Calculated properties

- Mo2SeTe3 in Cm, sheet, 1 layer: HISS (remark: doubtful) ionization potential 5.6 eV
- TiSc2As3(110) slab in I4/mmm, 10.6 Å film: DFT-PBEsol workfunction 4.0 eV
- NiO in R-3m, Hf substituting for Ni, 1 in 14: DD-RSH-CAM (remark: doubtful: the moment doesn't fit the electron count, so bands are partly filled on this k-mesh) computed width of the largest electronic gap close to EF 4.117 eV, computed energy gap between occupied and unoccupied states 0.000 eV, net μ_spin per cell 3.001 μB, largest local spin magnetic moment μ_spin 1.771 μB [measured: undoped NiO (R-3m): band gap = 3.5 eV (4 K, optical reflectivity)]
- SnAlTi6C2 in Fm-3m: hybrid DFT (HSE06) mean density of states in a window of roughly ±0.4 eV centred on EF 0.541 states/eV per atom, shear modulus (VRH average) 88.35 GPa, VRH Young's modulus 226.0 GPa, frequency of the highest optical mode at Γ in the computed cell 674.4 cm^-1, ΔE_mix vs. Pm-3m Ti3AlC and Pm-3m Ti3SnC -6.836 meV atom⁻¹, Poisson's ratio (Voigt–Reuss–Hill average) 0.279
- NiSnSb in Pmn21: DFT (r2SCAN) mean density of states in a window of roughly ±0.2 eV centred on EF 0.288 states/eV per atom
- Al6NiFe5(010) slab in Cmmm, 12.1 Å film: DFT-PBEsol avg. NN distance rNN 2.436 Å, geometric slab thickness excluding atomic radii 10.52 Å, smallest interatomic separation 2.402 Å
- AlZn4Sr2Ge3 in P-4m2, neutral Zn-site vacancy (site 3 of 3), 30-atom cell, from the pure elements: DFT (r2SCAN) defect formation energy 0.8 eV
- TaRh3 in P63/mmc, (0001) surface, 8.8 Å film: DFT (r2SCAN) avg. NN distance rNN 2.620 Å, geometric slab thickness excluding atomic radii 6.569 Å, smallest interatomic separation 2.594 Å
- pyrite-type GeN2, O atom occupying a N lattice site, 1 in 16: DFT (LDA) net μ_spin per cell 1 μB, largest local spin magnetic moment μ_spin 0.642 μB
- La3CBi in Pm-3m: hybrid DFT (HSE06) Poisson's ratio (Voigt–Reuss–Hill average) 0.231, longitudinal sound speed in the polycrystalline material 4.035 km/s, polycrystalline transverse sound velocity 2.386 km/s, θD from elastic constants 258.0 K
- In7P5As2 in I-4m2, Mg atom occupying an In lattice site (site 2 of 4), 1 in 14: DFT (r2SCAN) lattice constant a 4.192 Å, cell length c 42.08 Å, average distance from the impurity site to the 4 nearest atoms 2.578 Å, relative change in mean atomic volume -0.406 %
- YZrAs in I4/mmm, (100) surface, 4.0 Å film: r²SCAN+D3(BJ) mean density of states in a window of roughly ±0.2 eV centred on EF 1.343 states/eV per atom
- CuAu5 in P-62m, Li atom occupying an Au lattice site (next to 9 Au and 3 Cu), 1 in 30: DFT-PBEsol substitution energy E_sub -1.2 eV
- PdTa(110) slab in P4/mmm, 5.9 Å film: DFT (r2SCAN) workfunction 4.3 eV
- Sr3CaO4 in Cmmm, P substituting for O (next to 2 Ca and 4 Sr), 1 in 16: DFT-PBEsol substitution energy E_sub 6.4 eV
- GaRh2CaSi(100) slab in P4/nmm, 6.2 Å film: hybrid DFT (HSE06) mean density of states in a window of roughly ±0.2 eV centred on EF 0.349 states/eV per atom
- ReAcMgO6(11-20) slab in P312, 10.5 Å film: DFT-PBEsol ionization potential 6.3 eV
- VPt2S4Te2 in P-1, neutral Te-on-V antisite, 36-atom cell: rVV10 mean density of states in a window of roughly ±0.4 eV centred on EF 0.342 states/eV per atom, electron spin polarization in an energy window around EF 38.98 %, net μ_spin per cell 4.795 μB, largest local spin magnetic moment μ_spin 1.442 μB
- CrHfCN in Cm, neutral Cr vacancy, 32-atom cell: mBEEF (remark: doubtful: the moment doesn't fit the electron count, so bands are partly filled on this k-mesh) net μ_spin per cell 2.502 μB, largest local spin magnetic moment μ_spin 2.667 μB
- GaHf2N(10-10) slab in P6_3/mmc, 5.5 Å film: DFT-PBEsol computed energy gap 0.0 eV
- Al2Ir3Y in P6/mmm: PET-OMat-S (machine-learned potential) bulk modulus K 172 GPa
- AgLiBi2Ba2S2Se4 in Amm2: DFT-PBEsol hole effective mass mh* harmonically averaged over directions 0.362 m₀, ΔE_mix vs. Cmcm BaBiLiSSe2 and Cmcm BaBiAgSSe2 -1.211 meV atom⁻¹
- HgSn5Se6 in C2/m: BEEF-vdW (remark: doubtful: it includes the strain energy of another functional's geometry) E_form -0.4 eV atom⁻¹
- GaP(0001) slab in R-3m, 19.1 Å film: DFT (r2SCAN) workfunction 4.8 eV [measured: GaP (F-43m): work function = 4.8 eV]
- CdNa4As2(11-20) slab in R-3m, 12.8 Å film: DFT-PBEsol conduction band minimum below the vacuum level 3.3 eV
- Cr4Ga in I4/m, (100) surface, 9.5 Å film: DFT-PBEsol (remark: doubtful) workfunction 4.1 eV
- Al5Ta4 in I4/mmm: GAM mean density of states in a window of roughly ±0.4 eV centred on EF 0.417 states/eV per atom
- tiemannite (HgSe), W atom occupying a Hg lattice site, 1 in 16: PET-OMat-S (machine-learned potential) substitution energy E_sub 2.0 eV
- RuSc2LiO6 in P2_1/c, Ti atom occupying a Sc lattice site, 1 in 8: DFT (r2SCAN) (remark: not the ground state) substitution energy E_sub 0.9 eV
- GeSb2Te4 in R3m, 2D sheet, 2 layers: hybrid DFT (HSE06) (remark: doubtful: the gap is so narrow that the bands may be crossed or inverted) computed direct band gap 0.152 eV
- Sr2Au2Bi in Cmmm, (110) surface, 13.5 Å film: optB88-vdW mean density of states in a window of roughly ±0.2 eV centred on EF 0.321 states/eV per atom
- Sn7Ge2Si5 in R3m, Al atom occupying a Ge lattice site (next to 1 Si and 3 Sn), 1 in 6: DFT (r2SCAN) substitution energy E_sub 0.3 eV